Computed values

## Ga2AlAs3 (space group P3m1)
DFT (PBE) results
lattice constant a: 4.059 Å
lattice constant c: 20.06 Å

## tungsten dioxide (WO₂) (space group P6₃/mmc, hexagonal)
rev-vdW-DF2 results
lattice constant a: 2.832 Å
lattice constant c: 10.04 Å

## dolomite-type BaB₂TiO₆
r2SCAN meta-GGA results
lattice constant a: 5.044 Å
lattice constant c: 16.41 Å
measured: a = 5.026, c = 16.397 Å (single crystal, single-crystal X-ray diffraction)

## InGa3SeS3 (space group P3m1), Bi substituting for Se, 1 in 4
PBE+D3(BJ) results
lattice constant a: 3.700 Å
lattice constant c: 16.18 Å
mean distance from the doped site to its 3 nearest neighbours: 2.750 Å
change in volume per atom: 2.037 %

## SnGe₂C₃ (space group Cc, monoclinic), P(C) center (site 2 of 3), substitution level 1/18
DFT (PBEsol) results
lattice constant a: 5.828 Å
lattice constant b: 10.15 Å
lattice constant c: 5.795 Å
mean distance from the doped site to its 4 nearest neighbours: 2.335 Å
change in volume per atom: 2.955 %

## ordered SrZr₀.₅Ti₀.₅O₃ (space group I4/m, tetragonal), N(O) center (6-fold site), x_N = 16.7%
r2SCAN meta-GGA results
lattice constant a: 5.658 Å
lattice constant c: 8.264 Å
mean distance from the doped site to its 2 nearest neighbours: 2.088 Å
change in volume per atom: 2.102 %

## ordered Hf₀.₅Zr₀.₂₅Ti₀.₂₅N (space group I4/mmm, tetragonal), Se(N) center (next to 2 Hf, 2 Ti and 2 Zr), substitution level 1/16
DFT (PBEsol) results
lattice constant a: 4.511 Å
lattice constant c: 9.044 Å
mean distance from the doped site to its 6 nearest neighbours: 2.486 Å
change in volume per atom: 4.391 %

## indium gallium antimonide (In₂GaSb₃) (space group P3m1, trigonal)
r2SCAN meta-GGA results
lattice constant a: 4.544 Å
lattice constant c: 11.15 Å